Computed values

2H-SnS2 (P-3m1) by r²SCAN+D3(BJ) -> CBM effective mass 0.43 mₑ
AlGa2Sb3 (#119) by HSE06@PBE -> calculated Eg (direct) 1.022 eV
Ga2Li3 (#166) by PET-OMat-S (machine-learned potential) -> cell volume per atom 15.1 Å³/atom [observed: volume = 15.30 Å³/atom (diffraction)]
zirconium trialuminide (#221), cell parameters taken from ZrIr3 by DFT (PBEsol) -> ΘD (elastic) 616.7 K [observed: unstrained ZrAl3 (I4/mmm): Debye temperature = 575 K (from elastic constants, from measured room-temperature elastic constants)]